At the PBEsol level, CuCs2F6 in Fm-3m, no. 225 (-3% (001) biaxial strain) shows a magnetization M of 0.11 μB per atom.
At the PBEsol level, C15 Fe2Zr (uniaxial ε_[110] = -2.25%, ε_⊥ = 0) shows a density of states within about 0.2 eV of the Fermi energy of 0.937 states/eV per atom, an electron spin polarization in an energy window around E_F of -13.98 %, a maximum site-projected spin moment of 1.689 μB and a σ_uniaxial (tensile > 0) of -6.682 GPa. Experimentally, unstrained Fe2Zr (MgCu2 type, Fd-3m) has an ordered moment of 1.56 μB (for Fe).
According to PBEsol, Al4Ba in I4/mmm, no. 139 has a lowest zone-centre optic mode frequency (negative when imaginary) of 77.90 1/cm.
At the PBEsol level, Na3TaNb2O9 in Amm2 shows a volumetric mass density of 5.202 g cm⁻³, a nearest-neighbor distance averaged over all atoms of 2.036 Å, a lattice parameter along the a axis of 11.77 Å, a unit-cell parameter b of 5.590 Å, a unit-cell edge length c of 5.625 Å and an average nearest-neighbor distance at the 12-coordinate Na site of 2.802 Å.
According to PBEsol, Cd3HgS2Se2 in P3m1, no. 156 (+3% (0001) biaxial strain) has a lowest zone-centre optic mode frequency (negative when imaginary) of 23.76 1/cm.
According to SCAN, Al4CuRu in P4/mmm, no. 123 (+1.5% equibiaxial strain in (110), other strain components zero) has a density of states within about 0.2 eV of the Fermi energy of 0.338 states/eV per atom.
According to RPBE, HfVN2F2 in Pm (+0.75% shear strain between [100] and [010]) has a magnetization M of 0.17 μB per atom.
According to r2SCAN, Sc5In2N7 in R-3m (+1.5% biaxial strain in the (0001) plane) has a hole conductivity effective mass (directional harmonic mean) of 0.606 m_e.
At the r2SCAN level, K2ClI in P4/mmm, no. 123 shows a volumetric mass density of 2.578 g cm⁻³, a nearest-neighbor distance averaged over all atoms of 3.382 Å, a lattice parameter along the a axis of 4.786 Å, a unit-cell edge length c of 6.765 Å and an average nearest-neighbor distance at the 6-coordinate K site of 3.384 Å.
According to PBE+D3(BJ), VSn3S6Se2 in P2/m (+1.6% biaxial strain in the (001) plane) has a lattice parameter along the a axis of 6.496 Å, a unit-cell parameter b of 3.638 Å, a unit-cell edge length c of 11.25 Å, a volumetric mass density of 4.731 g cm⁻³, a nearest-neighbor distance averaged over all atoms of 2.534 Å and a smallest first-neighbour distance of vanadium of 2.434 Å.
At the PET-MAD-S 1.6 (machine-learned potential) level, NbTaC2 in P-6, no. 174 (-1.2% (0001) biaxial strain) shows a volume per atom of 12.0 Å^3/atom.
According to PBE, Heusler AlCu2Zr in Fm-3m, no. 225 has a volume per atom of 15.3 Å^3/atom.
At the PBE+D3(BJ) level, NiPS3 in C2/m (-0.5% uniaxial strain along [100]) shows a maximum site-projected spin moment of 1.076 μB, an E(ε) − E(0) of 0.226 meV/atom and a σ_uniaxial (tensile > 0) of -0.700 GPa. Experimentally, unstrained NiPS3 (monoclinic layered honeycomb, C2/m) has an ordered moment of 1.05 μB (for Ni, quoted from earlier experiment).
At the PBEsol level, Bi2InTl in P4/mmm, no. 123 shows a density of states within about 0.2 eV of the Fermi energy of 0.512 states/eV per atom and an average band velocity magnitude at E_F of 8.974 10⁵ m/s.
At the PBEsol level, SnMoS2Te2 in Imm2, no. 44 shows a formation energy of -0.32 eV atom⁻¹.
According to PBEsol, Cd2SSe in Cm, no. 8 has an average nearest-neighbor distance at the 4-coordinate Cd site of 2.583 Å.
According to PBEsol, VY2N2O2 in P-6m2, no. 187 (at 2.5 GPa) has a magnetization M of 0.09 μB per atom.
According to PBEsol, InCu2ScO4 in C2/m, no. 12 has a VRH shear modulus G of 38.40 GPa, an isotropic Young's modulus in the Voigt–Reuss–Hill (VRH) scheme of 105.5 GPa, a ν_H of 0.374, a v_L (polycrystal) of 5.874 km/s and a transverse elastic wave velocity in the polycrystal of 2.637 km/s.
According to PET-OMat-S (machine-learned potential), MnP-type CrP (-4.5% (100) biaxial strain) has an E(ε) − E(0) of 53.64 meV/atom and a mean biaxial stress (tension positive) of -16.71 GPa.
According to PBE, Ca2Au2Pb in P4/mbm (-1% uniaxial strain along [110]) has a volume per atom of 25.7 Å^3/atom. In experiments on unstrained Ca2Au2Pb (P4/mbm), the volume is 24.72 Å³/atom (293 K, diffraction).
At the r2SCAN+rVV10 level, Ni3SO6 in R3, no. 146 (remark: not the ground state) shows a maximum site-projected spin moment of 1.635 μB.
According to PET-OMAD-S (machine-learned potential), Ga4In4Se6TeS in Amm2, no. 38 (uniaxial ε_[010] = +2%, ε_⊥ = 0) has an E(ε) − E(0) of 1.234 meV/atom and a σ_uniaxial (tensile > 0) of 0.781 GPa.
According to PBE, Al6CoRhRu4 in P4mm, no. 99 has a density of states within about 0.4 eV of the Fermi energy of 0.541 states/eV per atom.
According to PBEsol, Ti2ZrN3 in P2/m, no. 10 (-1.2% uniaxial deformation along [010]) has a volume per atom of 10.2 Å^3/atom.